First-principles data

CdAs(001) surface [#61], 8.0 Å film | HSE06 | calculated smallest direct gap 1.490 eV
1T-platinum diselenide, neutral Se-on-Pt antisite defect, 27-atom cell | PBE+D3(BJ) (remark: doubtful) | density of states within about 0.4 eV of the Fermi level 0.329 states/eV per atom
SnGeSi4(010) surface [#44], 12.0 Å film, hydrogen-capped | WC | electron affinity 3.70 eV
InGa3Al2P2As4 [#6] | HSE06@PBE | calculated band gap 1.70 eV
α-cristobalite SiO2 [P41212] | r²SCAN | calculated smallest direct gap 6.070 eV; vs experiment: SiO2 (P42/mnm): optical gap 8.75 eV (single crystal, 290 K, optical absorption threshold)
Sc4InN5(100) surface [#12], 18.4 Å film | HSE06+D3(BJ) | electron affinity 3.18 eV
silver gallium telluride [#122], Hg substituting for Ga, 25% Hg | mBJ | calculated widest gap near the Fermi level 0.967 eV | calculated gap between filled and empty levels 0.000 eV; vs experiment: undoped AgGaTe2 (chalcopyrite, I-42d): band gap 1.35 eV
Hf3ZrO8 [P1], neutral O vacancy (site 2 of 8), 24-atom cell | HSE06 | calculated widest gap near the Fermi level 3.278 eV | calculated gap between filled and empty levels 1.940 eV